Calculated properties

[PBEsol] Fe2PtNi5 (Pmmm), -3.6% biaxial strain in the (100) plane: a-axis lattice constant = 3.708 Å, lattice constant b = 3.440 Å, unit-cell parameter c = 6.836 Å, crystallographic density D_x = 11.43 g/cm3, mean nearest-neighbour distance = 2.398 Å, minimum first-shell coordination distance d_min of Fe = 2.356 Å
[PBEsol] Ag2NiGeO4 (#25), (001) plane strained biaxially by -2%: a-axis lattice constant = 2.789 Å, lattice constant b = 3.688 Å, unit-cell parameter c = 8.974 Å, crystallographic density D_x = 7.394 g/cm3, mean nearest-neighbour distance = 1.997 Å, minimum first-shell coordination distance d_min of O = 1.833 Å
[PBE] Cr6RuIrN2 (P4/mmm), +2% biaxial strain in the (001) plane: a-axis lattice constant = 3.884 Å, unit-cell parameter c = 7.533 Å, crystallographic density D_x = 9.252 g/cm3, mean nearest-neighbour distance = 2.071 Å, minimum first-shell coordination distance d_min of Ir = 2.707 Å, distance from Ir to its farthest first-shell neighbor = 2.747 Å
[LDA] wurtzite InN (P63mc): a-axis lattice constant = 3.508 Å, unit-cell parameter c = 5.670 Å, crystallographic density D_x = 7.080 g/cm3, mean nearest-neighbour distance = 2.139 Å; vs experiment: a = 3.545, c = 5.703 Å (wurtzite, 298 K), density 6.89 g/cm³ (298 K, Archimedean displacement)
[PBEsol] LiCu3O2 (#166), 2.5 GPa: a-axis lattice constant = 5.882 Å, unit-cell parameter c = 7.289 Å, crystallographic density D_x = 5.236 g/cm3, mean nearest-neighbour distance = 1.800 Å, ⟨d_NN⟩ (Li site, 2-fold coordination) = 1.784 Å
[r²SCAN] IrRu3 (#65), 4 GPa: a-axis lattice constant = 2.708 Å, lattice constant b = 4.579 Å, unit-cell parameter c = 9.161 Å, crystallographic density D_x = 14.48 g/cm3, mean nearest-neighbour distance = 2.645 Å, ⟨d_NN⟩ (Ru site, 14-fold coordination) = 2.829 Å
[PBEsol] SiO2 (#15), uniaxial strain ε = +0.8% along [001]: a-axis lattice constant = 8.864 Å, lattice constant b = 4.968 Å, unit-cell parameter c = 8.954 Å, crystallographic density D_x = 2.183 g/cm3, mean nearest-neighbour distance = 1.616 Å, minimum first-shell coordination distance d_min of Si = 1.611 Å; vs experiment: unstrained SiO2 (α tridymite, C2/c): density 2270 kg/m³, or 2.27 g/cm³
[PBEsol] BaSrSnTiO6 (F-43m), at 5 GPa: a-axis lattice constant = 7.967 Å, crystallographic density D_x = 6.403 g/cm3, mean nearest-neighbour distance = 2.127 Å, ⟨d_NN⟩ (Sn site, 6-fold coordination) = 2.041 Å
[PBEsol] MgTiCo6C2 (P4/mmm): a-axis lattice constant = 3.721 Å, unit-cell parameter c = 7.478 Å, crystallographic density D_x = 7.215 g/cm3, mean nearest-neighbour distance = 2.007 Å
[PBEsol] MnFe2Co2Ni7 (#38): a-axis lattice constant = 3.539 Å, lattice constant b = 4.903 Å, unit-cell parameter c = 14.72 Å, crystallographic density D_x = 9.041 g/cm3, mean nearest-neighbour distance = 2.436 Å, minimum first-shell coordination distance d_min of Fe = 2.422 Å
[PBEsol] La4O3S3 (#10): a-axis lattice constant = 6.711 Å, lattice constant b = 3.891 Å, unit-cell parameter c = 8.162 Å, crystallographic density D_x = 5.503 g/cm3, mean nearest-neighbour distance = 2.545 Å, lattice parameter β (conventional cell) = 97.80 deg
[PBE+D3(BJ)] demicheleite-(Cl) (BiSCl) (Pnma), +3% uniaxial strain along [001]: a-axis lattice constant = 7.656 Å, lattice constant b = 3.971 Å, unit-cell parameter c = 10.07 Å, crystallographic density D_x = 5.997 g/cm3, mean nearest-neighbour distance = 2.733 Å, minimum first-shell coordination distance d_min of S = 2.637 Å; vs experiment: BiSCl (Pnma): a = 7.75, b = 3.994, c = 9.976 Å (powder X-ray diffraction, on the paper's own axes); unstrained BiSCl (Pnma): density 6.04 g/cm³ (298 K, X-ray)
[PBEsol] ZrVWC2 (R3m), +1.2% biaxial strain in the (0001) plane: a-axis lattice constant = 3.129 Å, unit-cell parameter c = 21.55 Å, crystallographic density D_x = 9.542 g/cm3, mean nearest-neighbour distance = 2.132 Å, minimum first-shell coordination distance d_min of Zr = 2.226 Å, distance from Zr to its farthest first-shell neighbor = 2.226 Å
[r2SCAN+rVV10] Pb3SeO6 (#63): a-axis lattice constant = 10.51 Å, lattice constant b = 12.06 Å, unit-cell parameter c = 5.885 Å, crystallographic density D_x = 7.090 g/cm3, mean nearest-neighbour distance = 1.961 Å, minimum first-shell coordination distance d_min of Se = 1.636 Å
[PBEsol] YbGeP2 (P3m1), at 2 GPa: a-axis lattice constant = 4.296 Å, unit-cell parameter c = 5.502 Å, crystallographic density D_x = 5.808 g/cm3, mean nearest-neighbour distance = 2.503 Å, minimum first-shell coordination distance d_min of P = 2.380 Å, distance from P to its farthest first-shell neighbor = 2.802 Å
[PBE] Ag2Te (#216): a-axis lattice constant = 6.636 Å, crystallographic density D_x = 7.804 g/cm3, mean nearest-neighbour distance = 2.873 Å, minimum first-shell coordination distance d_min of Ag = 2.873 Å, distance from Ag to its farthest first-shell neighbor = 2.873 Å; vs experiment: Ag2Te (hessite, P21/c): density 8.5 g/cm³
[PBE] TaWN2 (#156): a-axis lattice constant = 3.064 Å, unit-cell parameter c = 6.201 Å, crystallographic density D_x = 12.94 g/cm3, mean nearest-neighbour distance = 1.978 Å, minimum first-shell coordination distance d_min of Ta = 1.991 Å, distance from Ta to its farthest first-shell neighbor = 2.088 Å
[PBEsol] FeCoPtNi (Pmmm): a-axis lattice constant = 3.589 Å, lattice constant b = 3.617 Å, unit-cell parameter c = 3.696 Å, crystallographic density D_x = 12.76 g/cm3, mean nearest-neighbour distance = 2.548 Å, minimum first-shell coordination distance d_min of Pt = 2.548 Å
[r²SCAN] ZnSO4 (#216), 1.5 GPa: a-axis lattice constant = 7.732 Å, crystallographic density D_x = 2.320 g/cm3, mean nearest-neighbour distance = 1.528 Å; vs experiment: ZnSO4 (zinkosite, Pnma) at ambient pressure: density 3.883 g/cm³ (298 K)
[r²SCAN] In4P2AsSb (#25): a-axis lattice constant = 4.327 Å, lattice constant b = 4.328 Å, unit-cell parameter c = 12.23 Å, crystallographic density D_x = 5.206 g/cm3, mean nearest-neighbour distance = 2.627 Å
[PBE] Nb5O12 (#5), (100) plane strained biaxially by +1.6%: a-axis lattice constant = 11.39 Å, lattice constant b = 8.090 Å, unit-cell parameter c = 6.725 Å, crystallographic density D_x = 3.716 g/cm3, mean nearest-neighbour distance = 1.860 Å, minimum first-shell coordination distance d_min of Nb = 1.816 Å
[PBE] hollandite KIr4O8 (#87), uniaxial strain ε = +2% along [001]: a-axis lattice constant = 10.02 Å, unit-cell parameter c = 3.277 Å, crystallographic density D_x = 9.450 g/cm3, mean nearest-neighbour distance = 2.078 Å, minimum first-shell coordination distance d_min of Ir = 1.970 Å, distance from Ir to its farthest first-shell neighbor = 2.093 Å; vs experiment: unstrained KIr4O8 (I4/m): a = 10.049, c = 3.15 Å (110 K, diffraction)
[PBE] Sn3SiGe4 (#156): a-axis lattice constant = 4.255 Å, unit-cell parameter c = 14.19 Å, crystallographic density D_x = 5.038 g/cm3, mean nearest-neighbour distance = 2.584 Å
[PBEsol] WSSe, sheet: a-axis lattice constant = 3.207 Å, mean nearest-neighbour distance = 2.443 Å, thickness t measured between outermost atomic centres = 3.243 Å, minimum first-shell coordination distance d_min of S = 2.405 Å, distance from S to its farthest first-shell neighbor = 2.405 Å
[PBE] Fe2SSe (#11): a-axis lattice constant = 6.046 Å, lattice constant b = 3.291 Å, unit-cell parameter c = 6.575 Å, crystallographic density D_x = 6.011 g/cm3, mean nearest-neighbour distance = 2.329 Å, lattice parameter β (conventional cell) = 109.9 deg
[PBEsol] MgCuP (#62), (100) plane strained biaxially by -1%: a-axis lattice constant = 6.500 Å, lattice constant b = 3.776 Å, unit-cell parameter c = 6.974 Å, crystallographic density D_x = 4.611 g/cm3, mean nearest-neighbour distance = 2.432 Å, minimum first-shell coordination distance d_min of P = 2.364 Å; vs experiment: MgCuP (Pnma): a = 6.532, b = 3.835, c = 7.17 Å (X-ray diffraction, on the paper's own axes)
[PBE+U] Sr2CrV2O9 (#9): a-axis lattice constant = 7.624 Å, lattice constant b = 16.48 Å, unit-cell parameter c = 7.065 Å, lattice parameter β (conventional cell) = 120.2 deg
[PBEsol] V2O2Te (I41md), at 10 GPa: a-axis lattice constant = 5.397 Å, unit-cell parameter c = 8.792 Å, crystallographic density D_x = 6.782 g/cm3, mean nearest-neighbour distance = 2.018 Å, minimum first-shell coordination distance d_min of Te = 2.605 Å, distance from Te to its farthest first-shell neighbor = 2.605 Å
[LDA] BaSrNb2O6 (#225): a-axis lattice constant = 8.029 Å, crystallographic density D_x = 6.504 g/cm3, mean nearest-neighbour distance = 2.173 Å, minimum first-shell coordination distance d_min of Nb = 2.007 Å, distance from Nb to its farthest first-shell neighbor = 2.007 Å
[PBEsol] Cu4PdNiSn2 (#25): a-axis lattice constant = 4.314 Å, lattice constant b = 5.395 Å, unit-cell parameter c = 4.778 Å, crystallographic density D_x = 9.807 g/cm3, mean nearest-neighbour distance = 2.610 Å, minimum first-shell coordination distance d_min of Pd = 2.676 Å
[PBEsol] CoNi2Cu2 (#166), (0001) plane strained biaxially by -1.5%: a-axis lattice constant = 2.434 Å, unit-cell parameter c = 30.72 Å, crystallographic density D_x = 9.588 g/cm3, mean nearest-neighbour distance = 2.434 Å, minimum first-shell coordination distance d_min of Cu = 2.434 Å, distance from Cu to its farthest first-shell neighbor = 2.535 Å
[PBE+D3(BJ)] Zr2Br3Cl5 (#1), (001) plane strained biaxially by +1%: a-axis lattice constant = 6.372 Å, lattice constant b = 6.556 Å, unit-cell parameter c = 7.560 Å, crystallographic density D_x = 3.324 g/cm3, mean nearest-neighbour distance = 2.446 Å, minimum first-shell coordination distance d_min of Zr = 2.329 Å